{"compound": "cubic perovskite lanthanum aluminium oxide", "method": "PBE+D3", "V/N [Å3/atom]": 11.0, "measured": "volume = 11.11 Å³/atom (diffraction)"}
{"compound": "Li2ZnTiH8", "space_group": "P-1, no. 2", "system": "external pressure of 5 GPa", "method": "CHGNet 0.3.0 (machine-learned potential)", "V/N [Å3/atom]": 7.2}
{"compound": "BaPbV2Se6", "space_group": "P-6m2", "method": "DFT (PBE)", "V/N [Å3/atom]": 24.7}
{"compound": "Na2La2Ti3O10", "space_group": "I4/mmm", "system": "at 8 GPa", "method": "PET-OMat-S (machine-learned potential)", "V/N [Å3/atom]": 12.0, "measured": "Na2La2Ti3O10 (I4/mmm) at ambient pressure: volume = 12.36 Å³/atom (diffraction)"}
{"compound": "BaSrCd4Si4", "space_group": "Cm", "method": "DFT (PBEsol)", "V/N [Å3/atom]": 22.6}
{"compound": "GeSi7", "space_group": "C2/m, no. 12", "system": "-1.5% biaxial strain parallel to (010)", "method": "r2SCAN meta-GGA", "V/N [Å3/atom]": 19.9}
{"compound": "hafnium titanate", "space_group": "P-4m2, no. 115", "method": "r2SCAN meta-GGA", "V/N [Å3/atom]": 10.4}
{"compound": "FeCo7", "space_group": "P4/mmm", "system": "-1.5% uniaxial strain along [100]", "method": "DFT (PBEsol)", "V/N [Å3/atom]": 10.5}
{"compound": "Mg3Se2Te", "space_group": "P3m1, no. 156", "method": "PET-MAD-S 1.6 (machine-learned potential)", "V/N [Å3/atom]": 28.7}
{"compound": "Pb3Hf2O7", "space_group": "I4/mmm, no. 139", "method": "DFT (PBEsol)", "V/N [Å3/atom]": 14.6}
{"compound": "CoPt2Ni2", "space_group": "Imm2, no. 44", "method": "DFT (PBEsol)", "V/N [Å3/atom]": 12.5}
{"compound": "KAlRu2O6", "space_group": "Imm2", "system": "-1% biaxial strain in the (001) plane", "method": "MACE-MPA-0 (machine-learned potential)", "V/N [Å3/atom]": 11.0}
{"compound": "CdZnSn2O6", "space_group": "R3, no. 146", "method": "r2SCAN meta-GGA", "V/N [Å3/atom]": 12.1}
{"compound": "2H-InCuO2", "space_group": "P63/mmc", "system": "at 3 GPa", "method": "PET-OMat-S (machine-learned potential)", "V/N [Å3/atom]": 13.9, "measured": "InCuO2 (R-3m) at ambient pressure: volume = 13.60 Å³/atom (diffraction)"}
{"compound": "Pb2Zr2N3F3", "space_group": "Pmmm, no. 47", "system": "external pressure of 10 GPa", "method": "DFT (PBEsol)", "V/N [Å3/atom]": 13.9}
{"compound": "2H-WSSe", "method": "PET-OMAD-S+D3(BJ) (machine-learned potential)", "V/N [Å3/atom]": 17.6}
{"compound": "CaMnN2", "space_group": "P6_3/mmc, no. 194", "system": "treated as non-magnetic", "method": "DFT (PBE)", "V/N [Å3/atom]": 10.4}
{"compound": "GaAlB2N4", "space_group": "P3m1", "method": "r2SCAN meta-GGA", "V/N [Å3/atom]": 8.4}
{"compound": "Pd3Ag3Sn2", "space_group": "Pmm2, no. 25", "method": "DFT (PBEsol)", "V/N [Å3/atom]": 16.7}
{"compound": "HfWO4", "space_group": "P4/mmm, no. 123", "method": "r2SCAN meta-GGA", "V/N [Å3/atom]": 10.3}
{"compound": "ZrSi2N4", "space_group": "I-42d", "method": "DFT (PBE)", "V/N [Å3/atom]": 10.7}
{"compound": "Ta5W3", "space_group": "Im-3m, no. 229", "method": "PET-OMat-S (machine-learned potential)", "V/N [Å3/atom]": 17.4}
{"compound": "Fe3PtNi", "space_group": "P4mm, no. 99", "method": "PET-OMat-S (machine-learned potential)", "V/N [Å3/atom]": 12.5}
{"compound": "SnGeO2", "space_group": "P4/nmm, no. 129", "method": "DFT-LDA", "V/N [Å3/atom]": 14.9}
{"compound": "Sb4Se3Te3", "space_group": "C2/m", "method": "rev-vdW-DF2", "V/N [Å3/atom]": 30.3}
{"compound": "AlTaS4", "space_group": "P-6m2, no. 187", "method": "DFT-LDA", "V/N [Å3/atom]": 17.2}
{"compound": "BaEuTi2O6", "space_group": "P4/mmm, no. 123", "method": "PET-OMat-S (machine-learned potential)", "V/N [Å3/atom]": 12.6}
{"compound": "HfSnS4", "space_group": "P-4m2, no. 115", "method": "MACE-MPA-0 (machine-learned potential)", "V/N [Å3/atom]": 22.1}
{"compound": "Nb2Se5", "space_group": "I4/mmm, no. 139", "method": "DFT (PBEsol)", "V/N [Å3/atom]": 38.9}
{"compound": "zinc-blende aluminium nitride", "method": "rev-vdW-DF2", "V/N [Å3/atom]": 10.6, "measured": "AlN (P63mc): volume = 10.43 Å³/atom (diffraction)"}
{"compound": "Pb5Sn2S5Se2", "space_group": "R3m, no. 160", "system": "+1.5% biaxial strain parallel to (10-10)", "method": "DFT (PBE)", "V/N [Å3/atom]": 27.8}
{"compound": "TaSiC2", "space_group": "P3m1, no. 156", "system": "+2.4% biaxial strain parallel to (0001)", "method": "DFT (PBEsol)", "V/N [Å3/atom]": 12.5}